| crystal | space group | system | functional | result | expt. |
|---|---|---|---|---|---|
| BaLa$_{2}$In$_{2}$S$_{7}$ | Pbam | - | rVV10 | calculated minimum direct energy gap 1.14 eV | - |
| SmBiW$_{2}$O$_{9}$ | Pnma | - | HSEsol | lattice constant a 32.280 Å; cell length b 5.628 Å; cell parameter along the c axis 3.947 Å | a = 32.38, b = 5.664, c = 3.996 Å (293 K, diffraction, on the paper's own axes) |
| Nowotny–Juza LiZnN | - | geometry: r2SCAN | G0W0 from r2SCAN | calculated minimum direct energy gap 2.06 eV | band gap 1.98 eV (photoacoustic spectroscopy) |
| MnWO4 | P2/c | - | LDA, under hydrostatic pressure | B$_{0}$ 147 GPa | bulk modulus 131 GPa (single crystal, high-pressure single-crystal diffraction of Macavei and Schulz) |
| θ-CuAl2 | I4/mcm | - | OFR2 | elastic stiffness c33 211 GPa; elastic stiffness c44 23.8 GPa; elastic stiffness c66 46.1 GPa | - |
| CdSb | Pbca | - | vdW-DF2 | lattice constant a 7.103 Å; cell length b 8.617 Å; cell parameter along the c axis 8.967 Å | a = 6.47 Å (300 K, on the paper's own axes) |
| beta-PbO$_{2}$ | - | - | PBE0 | calculated VBM–CBM gap 0.8 eV | optical gap 1.7 eV (β) |
| spinel Sn$_{3}$N$_{4}$ | - | - | revPBE | heat of formation 0.4 eV atom⁻¹ | - |
| ScAu$_{2}$ | I4/mmm | - | DFT-r2SCAN | mean atomic volume 18 A^3/atom | - |
| C15 HfV$_{2}$ | - | - | revPBE+D3 | spin moment of vanadium 0.00 Bohr magnetons | - |
| wulfenite (PbMoO$_{4}$) | I4$_{1}$/a | - | BEEF-vdW | heat of formation -1.9 eV atom⁻¹ | formation enthalpy -1051.9 kJ/mol (wulfenite, 298.15 K) |
| NbSe$_{3}$ | P2$_{1}$/m | - | MS2, Reuss's bound, as under hydrostatic pressure | B$_{0}$ 18 GPa | - |